Ba2CaS3 in No. 71 by v2-sregTM → directionally averaged hole effective mass (harmonic mean) 0.622 m₀
TaVMn in No. 74 by HSE → lowest ω_opt(Γ) (< 0 if imaginary) 148.5 cm⁻¹
wurtzite GaP in No. 186, uniaxial strain ∥ [11-20]: +1.6% by GFN1-xTB (tight binding) → energy difference ΔE with respect to the unstrained lattice 1.833 meV/atom, σ (uniaxial, tension positive) 1.614 GPa
SnSi3Ge2N8 in No. 6 by HSE → electron band mass 0.37 m₀
Ge2N2O in Cmc21 by MACE-MPA-0 (machine-learned potential) → average volume per atom 14 Å3/atom [measured: volume = 13.68 Å³/atom (diffraction)]
InGa3AsBi3 in No. 160 by HSE → density of states N(E) averaged over approximately E_F ± 0.2 eV 0.077 states/eV per atom
Zn2PAt in No. 122 by AM05 → calculated lowest direct band-gap energy E_dir 1.244 eV
ScPt2Si2 in No. 12 by SOGGA11 → formation energy per atom -1.0 eV atom⁻¹